Calculated properties

RPA@r²SCAN run on cobalt dichloride (CoCl2) in P-3m1, no. 164 finished: ΔE (vs. R-3m phase) = 2.39 meV/atom
mBEEF run on ScAu2Zn in Fm-3m, no. 225 finished: volume = 17.2 A^3/atom
DFT-PBEsol run on SmSF in P4/nmm, at 16 GPa finished: density of states N(E) averaged over approximately EF ± 0.2 eV = 2.751 states/eV per atom, spin polarization around the Fermi energy = 99.72 %, largest on-site spin moment = 5.069 μB
GFN1-xTB (tight binding) run on CoPtNi2Si4 in Pm, no. 6, +2% strain along the [100] axis, no transverse cell relaxation (remark: doubtful: it relaxed to a cell whose proportions differ from the given one's by over 8%) finished: strain energy = 3.308 meV/atom, uniaxial normal stress (compression negative) = 3.545 GPa
DFT-PBEsol run on Fe5Co5PtNi in Imm2, no. 44, -1% (001) biaxial strain finished: volume = 11.3 A^3/atom
DFT-PBEsol run on Mn3P in Cmcm, no. 63, [010] axis strained uniaxially by -0.8% finished: total magnetic moment per atom = 0.34 μ_B/atom
DFT-HSE06 run on InSnSb in Cm, no. 8 finished: density of states N(E) averaged over approximately EF ± 0.4 eV = 0.376 states/eV per atom
DFT-HSE06 run on NaFeCr2O8 in C2/m, no. 12 finished: formation energy per atom = -1.59 eV atom⁻¹
SevenNet-l3i5 (machine-learned potential) run on CuZr2Sb3 in P-4m2, no. 115 finished: volume = 22.3 A^3/atom [measured: volume 22.51 Å³/atom (diffraction)]
DFT-PBEsol run on CaMgAg3AuIn2 in R3m, no. 160, R3m-type order, 17% pairs of dissimilar atoms finished: volume = 19.8 A^3/atom
MACE-MPA-0 (machine-learned potential) run on W4Cr9 in R-3m, no. 166 finished: Voigt–Reuss–Hill shear modulus = 85.27 GPa, VRH Young's modulus = 223.3 GPa, C11 = 318.4 GPa, C12 = 144.8 GPa, C13 = 128.6 GPa, C33 = 317.8 GPa
DSH run on Ga5ScN6 in Pmm2, no. 25 finished: calculated band gap = 3.52 eV